Computed values

With DFT (PBEsol), we obtain for tetragonal NaZn2Ge2 in I4/mmm, No. 139 (-2% uniaxial deformation along [001]) a volume of 18.5 Å3/atom.
With DFT-LDA, we obtain for orthorhombic Sc2AlN3 in Immm, No. 71 (under biaxial strain of +3% in the (001) plane) a volume of 10.6 Å3/atom.
With DFT-LDA, we obtain for cubic perovskite SrNbO3 in Pm-3m, No. 221 a volume of 12.7 Å3/atom. As measured, SrNbO3 (Pnma) has a volume of 13.07 Å³/atom (diffraction).
With DFT (r2SCAN), we obtain for Ti2V2Si3Ge in Pm (-2.4% uniaxial strain along [100]) a volume of 14.0 Å3/atom.
With EAM (force field), we obtain for orthorhombic CoAg2Cu in Pmm2, No. 25 (under biaxial strain of +1.5% in the (001) plane) a volume of 14.8 Å3/atom.
Calculations on hexagonal Zr3C2 in P63/mmc, No. 194 with DFT (r2SCAN) yield a volume of 15.9 Å3/atom.
With LAK, we obtain for cubic PbHfO3 in Pm-3m, No. 221 a volume of 14.3 Å3/atom. Measurements on PbHfO3 (Pbam) find a volume of 13.97 Å³/atom (diffraction).
With DFT (PBEsol), we obtain for hexagonal Li3P in P63/mmc, No. 194 (remark: doubtful) a volume of 14.6 Å3/atom. Measurements on it find a volume of 14.63 Å³/atom (167 K, diffraction).
Calculations on orthorhombic ScNbH2 in Pmmm, No. 47 (under biaxial strain of +1.2% in the (100) plane) with PET-MAD-S 1.6 (machine-learned potential) yield a volume of 11.8 Å3/atom.
With PET-OMat-S+D3(BJ) (machine-learned potential), we obtain for LaLuO3 in P21/m (+2.4% biaxial strain in the (100) plane) a volume of 14.5 Å3/atom.
Calculations on trigonal Pb3P2As4Cl4 in P3m1, No. 156 (at 6 gigapascals) with DFT-LDA yield a volume of 21.2 Å3/atom.
Calculations on tetragonal CuGaF2Cl2 in P4mm, No. 99 with PBE+D3(BJ) yield a volume of 16.0 Å3/atom.